Computed values

PBE predicts that Ba2CePtO6 (barium cerium platinum oxide) (Fm-3m) has a mean atomic volume of 15 Å3/atom. In the lab, it shows a volume of 14.86 Å³/atom (diffraction). r2SCAN+rVV10 gives Rb2(OH)Cl (P2_1/m) a mean atomic volume of 23 Å3/atom. a test of r2SCAN's magnetic order (no splitting calculated) predicts that FeMo3S4 (iron molybdenum sulfide) (P-1) has a HSE06 mean altermagnetic band splitting of 0.000 eV. HSE06 predicts that RbMn2AlO6 (rubidium manganese aluminum oxide) (P-31c) has a calculated smallest direct gap of 4.21 eV. HSE06 predicts that elpasolite Cs2AgScBr6 has a calculated band-gap energy of 4.1 eV. r²SCAN gives Tm3Pt intermetallic (Pnma) a mean atomic volume of 26 Å3/atom. HSE06 gives BaLuO2Cl (Cmcm) a calculated band-gap energy of 5.1 eV. r2SCAN+rVV10 predicts that β-tin-type InSb (I-4m2) has a mean atomic volume of 27 Å3/atom. As measured, InSb (F-43m) has a volume of 33.98 Å³/atom (diffraction). r²SCAN predicts that spinel Hf3N4 has a mean atomic volume of 13 Å3/atom. Measurements on Hf3N4 (I-43d) find a volume of 10.75 Å³/atom (diffraction). r²SCAN predicts that ScZr2CS2 (R-3m) has a magnetic moment per atom of 0.0 Bohr magnetons per atom. r2SCAN+rVV10 gives Cs5Pd2Pb8 intermetallic (Cmmm) a mean atomic volume of 41 Å3/atom. r2SCAN0 gives RaBa2Cl6 (radium barium chloride) (Immm) a magnetic moment per atom of 0.0 Bohr magnetons per atom. HSEsol predicts that GeAsSe (Pnna) has a calculated smallest direct gap of 2.52 eV, a density ρ of 4.86 g/cm3 and an energy relative to competing phases of -23 meV atom⁻¹. Experiment gives it a density of 5.03 g/cm³ (X-ray density, X-ray diffraction). PBE+U predicts that La2NiFeO6 (lanthanum nickel iron oxide) (C2/m) has a mean atomic volume of 12 Å3/atom. r2SCAN+rVV10 gives Sr4SiI4 (C2/m) a K_0 of 18 GPa, a shear modulus of elasticity of 10 GPa and a modulus of elasticity in tension of 26 GPa. r²SCAN gives FeNi3Si2 (P-3m1) a highest magnetic moment on any atom of 2.28 μ_B, a J_s of 0.00 T, a magnitude of the spin polarisation P at the Fermi energy of 0.0 % and a min(E_non-FM) − E_FM of -62 meV per magnetic atom.